Within SevenNet-l3i5 (machine-learned potential), Hf4ZrO10 (C2/m) is found to have an energy of formation of -3.43 eV per atom.
Cr2HoSiC (Cmcm, No. 63) was studied in PBE, where its energy of formation equals -0.41 eV per atom.
Within r2SCAN, 2H-SiGe (B4-type starting model) (remark: doubtful: it includes the strain energy of another functional's geometry) is found to have an energy of formation of 0.04 eV per atom.
Within PBE, NiAgIr2 intermetallic (P4mm, No. 99) is found to have an energy of formation of 0.16 eV per atom.
Within PBE, Sm2CoGa8 intermetallic (P4/mmm, No. 123) is found to have an energy of formation of -0.48 eV per atom.
Within PBE, Ca2Hg2AsSb (P4mm, No. 99) is found to have an energy of formation of -0.54 eV per atom.
Experimentally, TiS (P63/mmc) has a formation enthalpy of -65 kcal/mol (298 K). Within PET-OMAD-S (machine-learned potential), titanium monosulfide (P63/mmc, No. 194) is found to have an energy of formation of -1.60 eV per atom.
Within r2SCAN, Ba2AuSbTe4 (Pmmm) is found to have an energy of formation of -0.82 eV per atom.
zirconium tantalum germanide (ZrTaGe2) (R-3m, No. 166) was studied in revPBE, where its energy of formation equals -0.30 eV per atom.
lithium iron(III) pyrophosphate (P21, No. 4) was studied in PBE+U, where its energy of formation equals -2.54 eV per atom.
Within PBE, indium gallium telluride (InGaTe3) (P63/mmc, No. 194) is found to have an energy of formation of -0.10 eV per atom.
TiPdSi2 (Pmc21) was studied in r2SCAN, where its energy of formation equals -0.48 eV per atom.
Within WC, silver fluoride (Ag2F3) (R-3c, No. 167) is found to have an energy of formation of -1.06 eV per atom.
Bi4SeS (P-3m1, No. 164) was studied in PBE+D3 (remark: doubtful: it includes the strain energy of another functional's geometry), where its energy of formation equals -0.17 eV per atom.
Within rev-vdW-DF2, Sn2CdSe2Te (C2, No. 5) (C2 site ordering, fraction of unlike pairs = 50%) is found to have an energy of formation of -0.40 eV per atom.
AlCsSiO4 (Pnc2, No. 30) was studied in RPBE (remark: doubtful: it includes the strain energy of another functional's geometry), where its energy of formation equals -2.55 eV per atom.
iron tin silicide (Fe4SnSi3) (R3, No. 146) was studied in MACE-MPA-0 (machine-learned potential), where its energy of formation equals -0.22 eV per atom.
A 2D sheet of zirconium vanadium sulfide (Zr3VS8) was studied in PBEsol, where its energy of formation equals -1.34 eV per atom.
CrBC (R-3m, No. 166) was studied in PET-OMat-S (machine-learned potential) (remark: doubtful: it includes the strain energy of another functional's geometry), where its energy of formation equals 0.34 eV per atom.
Within LDA, magnesium copper oxide (Mg3Cu5O8) (Pm, No. 6) is found to have an energy of formation of -1.51 eV per atom.
In the lab, SiC (phase not stated) shows a formation enthalpy of -65.3 kJ/mol (298 K). rock-salt silicon carbide (Fm-3m, No. 225) was studied in PBE+rVV10L (remark: doubtful: it includes the strain energy of another functional's geometry), where its energy of formation equals 0.45 eV per atom.
Within PBEsol, Al3Sn (Pm-3n) is found to have an energy of formation of 0.20 eV per atom.
ZrTaSiGe (Pmm2) was studied in optB86b-vdW (remark: doubtful: it includes the strain energy of another functional's geometry), where its energy of formation equals -0.37 eV per atom.
Ga2Ag2Se3Te (P3m1, No. 156) was studied in LDA, where its energy of formation equals 0.03 eV per atom.
Within r2SCAN, scandium gallium nitride (ScGaN2) (P3m1, No. 156) is found to have an energy of formation of -1.19 eV per atom.
indium gallium arsenide (InGaAs2) (P3m1, No. 156) was studied in LDA, where its energy of formation equals -0.23 eV per atom.
Pt3Ti2SSe9 (P3m1, No. 156) was studied in rVV10 (remark: doubtful: it includes the strain energy of another functional's geometry), where its energy of formation equals -0.62 eV per atom.
cubic lead zirconate was studied in r2SCAN, where its energy of formation equals -2.71 eV per atom.
Co2ZrTi2 intermetallic (I4/mmm, No. 139) was studied in PBEsol, where its energy of formation equals 0.02 eV per atom.
When ZrNi (Cmcm) is measured, the formation enthalpy is -101 kJ/mol (give or take 0.016, by direct synthesis calorimetry). B2 ZrNi was studied in PBEsol, where its energy of formation equals -0.35 eV per atom.
Within r2SCAN, cesium lithium iron fluoride (Cs2LiFeF6) (P-3m1, No. 164) (remark: doubtful: it includes the strain energy of another functional's geometry) is found to have an energy of formation of -2.95 eV per atom.
Na2ZnNbO4 (P-6m2) was studied in PBE, where its energy of formation equals -1.79 eV per atom.